tetragonal Ti2HfN3 (I4/mmm), (100)-plane biaxial strain: +2.4% by TPSS => density of states within about 0.2 eV of the Fermi level 0.371 states/eV per atom
Ta2O5 (Pmmn), at 12 GPa by HSE06@PBE => calculated smallest direct gap 4.596 eV [observed: Ta2O5 (Amm2) at ambient pressure: band gap = 4.0 eV (powder, diffuse reflectance)]
Nb4Co7Ge6 (Im-3m) by GGA-PBE => density of states within about 0.4 eV of the Fermi level 0.836 states/eV per atom, spin polarisation near the Fermi level 15.48 %, largest spin moment on one atom 0.610 μB
Sb2STe2 (P3m1) by PBE+D3(BJ) => volume 28 Å³ per atom
orthorhombic iron diboride (FeB2) (Pnma), (010)-plane biaxial strain: -1% by PET-OMat-S+D3(BJ) (machine-learned potential) => volume 7 Å³ per atom [observed: unstrained FeB2 (P6/mmm): volume = 8.12 Å³/atom (diffraction)]
BaSrTi2O6 (Amm2), -1.5% uniaxial strain along [001] by GGA-PBE (remark: doubtful) => hole mass (harmonic mean over directions) 1.216 m_e
rhombohedral Mg4TeSe3 (R3m), (0001)-plane biaxial strain: -3% by LDA => hole mass (harmonic mean over directions) 0.413 m_e, energy relative to the unstrained cell 13.15 meV/atom, mean in-plane stress, positive in tension -2.638 GPa
Na2CoAlO4 (C2/m) by GGA-PBEsol (remark: without LO-TO splitting) => highest zone-center phonon frequency 610 cm⁻¹